When Ag$_2$MnGeS$_4$ (space group I-4, #82) is calculated with r²SCAN, the largest single-site spin moment (m$_{max}$) is 4.304 μB.
When Al$_3$TiRh$_4$ (space group P4/mmm, #123) is calculated with WC, the DOS near E$_F$ (about ±0.2 eV) is 0.543 states/eV per atom.
When ScHfTi$_2$O$_4$ (space group P2/m, #10) (same cell size and shape as ScHfTi$_2$N$_4$) is calculated with HSE, the computed band gap is 0.00 eV.
We ran HSE06+BSE on AgTl2AlF6 (space group Fm-3m) and found that its E$_B$ of the lowest-lying direct exciton is 1.707 eV and its refractive index at 589 nm including excitonic effects is 1.819.
We ran PET-OMAD-S (machine-learned potential) on calcium tungstate (space group P2/c, #13) and found that its V/N is 12.7 A^3/atom. Experimentally, CaWO4 (I41/a) has a volume of 13.03 Å³/atom (diffraction).
When ZnIn$_2$ZrN$_4$ (space group I-4, #82) (same cell size and shape as ZnSc$_2$ZrN$_4$) is calculated with mTASK, the computed band gap is 2.38 eV.
We ran DD-RSH-CAM on potassium hexachlorostannate (space group P-3m1, #164) and found that its computed band gap is 6.41 eV.
We ran GGA-PBEsol on CaMgSe$_2$ (space group P4/mmm, #123) and found that its ΔE$_f$ is -1.60 eV per atom.
We ran HSE on ZrSnPtS4Se2 (space group Cm) and found that its computed band gap is 1.24 eV.
We ran rev-vdW-DF2 on Sr$_2$FeAuO$_6$ (space group R-3, #148) (remark: not the ground state; doubtful: it includes the strain energy of another functional's geometry) and found that its ΔE$_f$ is -1.76 eV per atom.
We ran BEEF-vdW on SrAg2SiSTe3 (space group Cm) and found that its effective mass of electrons is 0.16 m0.
When Mn2CoGe (space group F-43m) is calculated with GGA-PBEsol (remark: doubtful), the V/N is 11.3 A^3/atom.
We ran r²SCAN+SOC on InAu2Sb (space group R-3m) (+2.4% uniaxial strain along [1-100], other dimensions held) and found that its DOS near E$_F$ (about ±0.2 eV) is 0.440 states/eV per atom, its average electron speed at the Fermi level is 10.60 10⁵ m/s, its energy relative to the unstrained structure is 4.697 meV per atom and its applied uniaxial stress (σ > 0 for tension) is 2.692 GPa.
When Zr4HfRu (space group P4/mmm) is calculated with HSE, the bulk elastic modulus is 115 GPa.
We ran N12 on rhombohedral RbK₂LaBr₆ (space group R3, rhombohedral) (+1% biaxial strain in the (0001) plane) and found that its V/N is 42.6 A^3/atom.
We ran BLYP on ordered Zn$_{0.5}$Cd$_{0.5}$AlAsO (space group P2$_1$, #4) and found that its effective mass of electrons is 0.11 m0.